Calculated properties

## ZrW6B7 (C2/c), far pair
BEEF-vdW results
density of states within about 0.4 eV of the Fermi level: 0.364 states/eV per atom

## Zr2TiPd4Sb4 (#121)
HSE06 results
energy of mixing from Zr3Pd4Sb4 and Ti3Pd4Sb4 in the I-42m structure: 6.810 meV/atom

## Hf2SnSe5Te (#8)
HSE06+D3 results
lattice constant a: 14.66 Å
lattice constant b: 3.805 Å
lattice constant c: 9.215 Å
density: 6.736 g/cm³
mean distance to the nearest neighbour: 2.660 Å
β of the conventional cell: 106.8 °

## wolframite-type NiMoO4, substitutional lithium on the nickel site (Li_{Ni}), 12.5% Li
HSE06 results
remark: not the ground state
calculated widest gap near the Fermi level: 2.643 eV
calculated gap between filled and empty levels: 0.000 eV
net spin moment of the cell: 13 μB
largest spin moment on one atom: 1.687 μB
observed: undoped NiMoO4 (P2/c): band gap = 1.7 eV (polycrystal, 295 K, optical reflectance edge)

## ordered InP0.75Sb0.25 (#1), neutral indium vacancy (V_{In}) (site 1 of 4), 32-atom cell, from the pure elements
mBEEF results
remark: doubtful: it includes the strain energy of another functional's geometry
defect formation energy: 2.51 eV

## Na3MoO3F3 (#146)
LDA results
energy of formation: -2.67 eV/atom

## K2ScBiTe4 (#10), substitutional tin on the bismuth site (Sn_{Bi}), 1 in 4
PBEsol results
calculated widest gap near the Fermi level: 0.925 eV
calculated gap between filled and empty levels: 0.000 eV

## ordered YSc1.5In1.5N4 (#35), substitutional phosphorus on the nitrogen site (P_{N}) (next to 1 In, 3 Sc and 2 Y), 1 in 16
DD-r²SCANH results
calculated widest gap near the Fermi level: 2.117 eV
calculated gap between filled and empty levels: 2.117 eV

## Cu3AsSe4 (#121), substitutional calcium on the copper site (Ca_{Cu}) (site 1 of 2), 1 in 12
PBEsol results
substitution energy: -2.33 eV

## ordered WGe0.2Si1.8 (#107)
HSE06 results
energy of formation: -0.32 eV/atom

## Fe3Ir, (100)-cut slab, about 8 Å thick ({0001} on the underlying hexagonal axes), with Co for the outermost Fe
HISS results
density of states within about 0.2 eV of the Fermi level: 0.246 states/eV per atom
spin polarisation near the Fermi level: -17.37 %
largest spin moment on one atom: 3.297 μB

## Cu2ZnGeS4 (#5)
PET-OMAD-S (machine-learned potential) results
volume: 18.2 Å³/atom